[PBEsol] Ti3SiO8 (Cmmm), +2.4% shear strain between [010] and [100]: reciprocal of the direction-averaged inverse hole effective mass = 2.439 m_e, energy difference ΔE with respect to the unstrained lattice = 0.943 meV atom⁻¹, shear stress component = 1.323 GPa
[HSE06@PBE] Bi2Se3, sheet: calculated lowest direct bandgap = 1.744 eV
[r2SCAN] Sr2ZrSnO6 (P4/mcc): effective mass of electrons = 0.44 m_e
[r2SCAN] Sn3Ge5 (Pm, #6), +1% biaxial strain in the (001) plane: DOS near E_F (about ±0.2 eV) = 0.089 states/eV per atom, energy difference ΔE with respect to the unstrained lattice = 1.772 meV atom⁻¹, average in-plane stress (tensile positive) = 1.142 GPa
[rSCAN] Pt3TeS2Se3, isolated sheet, +2% biaxial strain in its plane: valence band maximum below the vacuum level = 5.94 eV
[r2SCAN] GeSiN2O (Cc, #9) (remark: doubtful: it includes the strain energy of another functional's geometry): formation energy from the elements = -1.28 eV per atom
[PBEsol] SnSiS2Se2, isolated sheet, +3% biaxial strain in its plane: energy difference ΔE with respect to the unstrained lattice = 19.72 meV atom⁻¹, average in-plane stress (tensile positive) = 2.773 N/m
[PBE+D3(BJ)] Ga8Te2Se5S (P3m1), -1.5% uniaxial strain along [11-20], other dimensions held: calculated VBM–CBM gap = 0.31 eV
[PBEsol] CdSiN2 (P-6m2, #187): DOS near E_F (about ±0.2 eV) = 0.458 states/eV per atom, mean carrier speed at the Fermi energy = 4.055 10⁵ m/s
[PBE] Al4As3Sb (Pmm2, #25), -1.6% biaxial strain in the (100) plane: cell parameter a = 4.185 Å, b-axis length = 8.162 Å, lattice parameter c = 5.749 Å, mass density = 3.843 g/cc, average nearest-neighbour interatomic distance = 2.486 Å, shortest Sb nearest-neighbour distance = 2.627 Å
[PBE] tantalum arsenide (I41md, #109), +0.5% biaxial strain in the (001) plane (remark: without LO-TO splitting): highest-frequency Γ mode without LO–TO splitting = 250 cm^-1 [experimental value: unstrained TaAs (non-centrosymmetric body-centred tetragonal, I41md): highest zone-centre phonon = 260.9 cm⁻¹ (single crystal, 300 K, polarized Raman scattering)]
[PBE+D3(BJ)] BeCa2F6 (Immm, #71): effective mass of electrons = 0.59 m_e
[PBEsol] hcp Pd (P63/mmc): volume per atom = 14.6 Å^3/atom [experimental value: Pd (Fm-3m): volume = 14.75 Å³/atom (diffraction)]
[MACE-MPA-0+D3(BJ) (machine-learned potential)] beta-AlGaO3 (C2/m, #12), +2.4% biaxial strain in the (010) plane (remark: without LO-TO splitting): highest-frequency Γ mode without LO–TO splitting = 733 cm^-1
[mBJ] HfAl2SrO6 (I-42m, #121), on the lattice of BaAl2HfO6: effective mass of electrons = 1.25 m_e
[PBE] beryllia (F-43m, #216), -1.6% biaxial strain in the (111) plane: cell parameter a = 3.794 Å, mass density = 3.043 g/cc, average nearest-neighbour interatomic distance = 1.638 Å, shortest O nearest-neighbour distance = 1.638 Å, d_max from O to its first coordination shell = 1.658 Å, ε_zz (z normal to the (111) plane) = 0.463 % [experimental value: unstrained BeO (P63mc): density = 3.03 g/cm³ (293 K)]
[PBE+D3(BJ)] ScCl3 (R-3), +4.5% biaxial strain in the (0001) plane (remark: doubtful): volume per atom = 27.8 Å^3/atom [experimental value: unstrained ScCl3 (R-3): volume = 26.11 Å³/atom (293 K, diffraction)]
[PBE] La2MgO4 (I4/mmm, #139), +1.6% biaxial strain in the (001) plane (remark: doubtful): reciprocal of the direction-averaged inverse hole effective mass = 2.342 m_e
[LDA] AlBN2 (R3m, #160), -1% biaxial strain in the (0001) plane: energy difference ΔE with respect to the unstrained lattice = 3.178 meV atom⁻¹, average in-plane stress (tensile positive) = -6.298 GPa
[PBE+U] Cr3YBaO7 (Cmm2, #35): highest spin moment of any atom = 2.960 μ_B
[r2SCAN] GaIn5Se6, isolated sheet, +0.75% biaxial strain in its plane: effective mass of electrons = 0.19 m_e
[rev-vdW-DF2] PbGe2C (P3m1, #156), -3% biaxial strain in the (0001) plane: volume per atom = 19.2 Å^3/atom
[r2SCAN] Ba3ZnTa2O9 (P-3m1): calculated lowest direct bandgap = 4.116 eV
[MACE-MPA-0 (machine-learned potential)] Ni3Pt3Fe2 (Cmmm, #65): volume per atom = 13.2 Å^3/atom
[HSE06@PBE] BiSbI6 (R3): calculated lowest direct bandgap = 2.737 eV
[rev-vdW-DF2] boron nitride (Fmm2, #42), -3% uniaxial strain along [001], other dimensions held: softest optical mode frequency at q = 0 (negative if unstable) = 734.8 cm^-1
[rSCAN] MoWN2 (P-3m1, #164), +1% biaxial strain in the (0001) plane: DOS near E_F (about ±0.2 eV) = 0.424 states/eV per atom, mean carrier speed at the Fermi energy = 7.522 10⁵ m/s
[PBE] CoFe7 (Im-3m, #229): magnetic moment per atom = 2.11 μB/atom
[HSE06@PBE] GeSi2 (Cm, #8): calculated lowest direct bandgap = 1.264 eV
[r2SCAN] Ti3ZrSr4O12 (Pmmm, #47), +1% biaxial strain in the (010) plane, other dimensions held: calculated lowest direct bandgap = 2.486 eV
[WC] rutile HfO2 (P42/mnm): reciprocal of the direction-averaged inverse hole effective mass = 2.096 m_e
[PET-OMat-S (machine-learned potential)] D022 tantalum trialuminide, +1% uniaxial strain along [110] (remark: without LO-TO splitting): highest-frequency Γ mode without LO–TO splitting = 352 cm^-1